Q: What does HSE06 give for F3 Rb1 Ta1 (Pm-3m) (remark: doubtful: the cells may be in different spin or electronic states, so their differences needn't come from the stated change)?
A: The theoretical VBM–CBM gap is 0.00 eV.

Q: What does HSE06 give for Ag1 Au1 B1 In1 S4 (I-4)?
A: The theoretical VBM–CBM gap is 1.70 eV.

Q: What does HSE06 give for Cu1 Sb2 Zn1 (Amm2)?
A: The theoretical VBM–CBM gap is 0.00 eV.

Task: estimate the DD-r2SCANH result for Bi6 Ca4 O13 (Amm2) (external pressure of 15 GPa).
Answer: theoretical VBM–CBM gap 3.25 eV
Experimentally, Bi6 Ca4 O13 (Amm2) at ambient pressure has a band gap of 2.82 eV (powder, diffuse reflectance).

Q: What does HSE06 give for Pd1 Sb2 Zn1 (P-3m1)?
A: The theoretical VBM–CBM gap is 0.00 eV.

Q: What does PBEsol give for S1 Sc3 (Cmcm)?
A: The theoretical VBM–CBM gap is 0.00 eV.

Q: What does AM05 give for B2 Cr1 Mn1 (Amm2) (same cell size and shape as WCrB2)?
A: The theoretical VBM–CBM gap is 0.00 eV.

Q: What does HSE06 give for Al5 As1 P3 Sb1 (R3m)?
A: The theoretical VBM–CBM gap is 0.74 eV.

Task: estimate the DD-r2SCANH result for As1 B2 K1 O6 (R-3).
Answer: theoretical VBM–CBM gap 7.86 eV

Task: estimate the TASK result for rock-salt MgSe (Fm-3m) (-4.5% uniaxial strain along [111], other dimensions held).
Answer: theoretical VBM–CBM gap 3.80 eV
When unstrained MgSe (zinc blende, F-43m) is measured, the band gap is 4.05 eV (300 K).

Q: What does RS-DDH give for Al1 In1 N3 Sc1 (P3m1) ((0001)-plane biaxial strain: +1%)?
A: The theoretical VBM–CBM gap is 2.70 eV.

Q: What does r2SCAN+D3(BJ) give for H2As2ZrO6 (P-3m1) (remark: doubtful: two programs disagree under rVV10)?
A: The theoretical VBM–CBM gap is 4.86 eV.

Q: What does OFR2 give for Pd2 Ta1 (Immm) (-1.5% axial strain in the [001] direction)?
A: The theoretical VBM–CBM gap is 0.00 eV.

Task: estimate the optB88-vdW result for At1 Br1 Hf2 N2 (C2/c).
Answer: theoretical VBM–CBM gap 2.03 eV

Q: What does LDA give for zinc-blende CdSe (F-43m) (-3% biaxial strain in the (111) plane)?
A: The theoretical VBM–CBM gap is 0.33 eV.
Experimentally, unstrained CdSe (zinc blende, F-43m) has a band gap of 1.71 eV.

Q: What does r2SCAN give for Al1 Ga3 N4 (R3m) (+0.8% axial strain in the [11-20] direction)?
A: The theoretical VBM–CBM gap is 2.56 eV.
Experiment gives Al1 Ga3 N4 (alloy, P63mc) a band gap of 3.95 eV (film, 106 nm, 300 K, spectroscopic ellipsometry).

Q: What does LDA give for aluminum nitride (AlN) (Fm-3m) (+0.8% axial strain in the [111] direction)?
A: The theoretical VBM–CBM gap is 4.50 eV.
As measured, unstrained AlN (wurtzite, P63mc) has a band gap of 6.2 eV (298 K).

Q: What does HSE06 give for Ag1 Br2 Rb1 (P4/nmm)?
A: The theoretical VBM–CBM gap is 2.92 eV.

Q: What does mTASK give for CaPdNiP2 (I-4m2) (+1.2% uniaxial strain along [001])?
A: The theoretical VBM–CBM gap is 0.00 eV.

Task: estimate the optB86b-vdW result for Ba4 C3 Ir2 N1 Pt2 (Fmmm).
Answer: theoretical VBM–CBM gap 0.00 eV

Q: What does HSE06 give for Al2 Cu1 Pt3 (P3m1) ((0001)-plane biaxial strain: +3.6%)?
A: The theoretical VBM–CBM gap is 0.00 eV.

Q: What does vdW-DF-C09 give for La1 Pd5 Sn2 (I4/mmm)?
A: The theoretical VBM–CBM gap is 0.00 eV.

Q: What does PBEsol give for Al3 Ga2 N5 (I4/mmm) (external pressure of 2 GPa)?
A: The theoretical VBM–CBM gap is 1.99 eV.
Experiment gives Al0.6Ga0.4N (alloy, wurtzite, P63mc) a band gap of 4.72 eV (film, 295 K, optical transmission).

Q: What does optB86b-vdW give for Be2 N3 P1 (Cmc21) (ε = +1.5% along [001], all other strain components zero)?
A: The theoretical VBM–CBM gap is 4.91 eV.

Q: What does HSE06 give for Mn4 S2 Te3 Zn1 (R3m) (same cell size and shape as ZnCd4S2Te3)?
A: The theoretical VBM–CBM gap is 0.99 eV.

Task: estimate the GW (G0W0@HSE06) result for AlGaTe3 (Cc).
Answer: theoretical VBM–CBM gap 1.42 eV

Task: estimate the HISS result for CSi11 (P3m1).
Answer: theoretical VBM–CBM gap 0.00 eV

Q: What does BLYP give for Ga3SbNAs3 (Pmm2)?
A: The theoretical VBM–CBM gap is 0.00 eV.

Task: estimate the PBEsol+DMFT result for Ru3Pt (Pm-3m).
Answer: theoretical VBM–CBM gap 0.00 eV

Task: estimate the PBE0 result for Ba1 Ca2 O6 Se1 (R-3) ((0001)-plane biaxial strain: -1%).
Answer: theoretical VBM–CBM gap 5.50 eV

Task: estimate the HSE06 result for Ca1 Hg1 I2 (R-3m) ((11-20)-plane biaxial strain: +3%).
Answer: theoretical VBM–CBM gap 4.13 eV

Q: What does HSE03 give for orthorhombic calcium zirconate (Pnma)?
A: The theoretical VBM–CBM gap is 5.38 eV.